Volume: calculated and measured

1T-LiTiS2 (P-3m1). Calculations give 15.26 Å³/atom with PBEsol, 15.56 Å³/atom with HSE06, 15.91 Å³/atom with PBE, 16.14 Å³/atom with r²SCAN, 15.51 Å³/atom with HISS, 15.89 Å³/atom with r2SCAN+rVV10, 15.49 Å³/atom with vdW-DF3-opt2 and 14.82 Å³/atom with LDA. Experiment gives 16.03 Å³/atom (diffraction).

Pr2Co2Al (Immm). Calculations give 19.4 Å³/atom with PBEsol, 20.32 Å³/atom with PBE and 20.99 Å³/atom with r²SCAN. Measurements give 20.26 Å³/atom (diffraction).

RbAg3S2 (C2/m). Calculations give 23.99 Å³/atom with PBE, 22.74 Å³/atom with AM05, 22.37 Å³/atom with SevenNet-0+D3(BJ) (machine-learned potential), 23.23 Å³/atom with r²SCAN, 22.11 Å³/atom with PBEsol, 22.87 Å³/atom with SCAN and 22.54 Å³/atom with r2SCAN+rVV10. Experiment gives 23.08 Å³/atom (diffraction).

Dy3FeGaSe7 (P63). Calculations give 23.52 Å³/atom with PBE and 23.35 Å³/atom with r²SCAN. In the lab it is 23.07 Å³/atom (293 K, diffraction).

Ni(IO3)2·2H2O (Pbca). Calculations give 11.77 Å³/atom with r2SCAN+rVV10. In the lab it is 12.27 Å³/atom (diffraction) and 12.26 Å³/atom (diffraction).

La3Os2O10 (C2/m). Calculations give 13.18 Å³/atom with r²SCAN and 13.42 Å³/atom with PBE. Experiment gives 13.17 Å³/atom (diffraction).

NaRhO2 (R-3m). Calculations give 11.27 Å³/atom with SevenNet-l3i5 (machine-learned potential), 10.7 Å³/atom with PBEsol, 10.74 Å³/atom with r²SCAN and 11.15 Å³/atom with PBE. Measurements give 10.75 Å³/atom (diffraction).

Sr2Ni(PO4)2 (P21/c). Calculations give 13.39 Å³/atom with r2SCAN+U. Measurements give 13.19 Å³/atom (298 K, diffraction).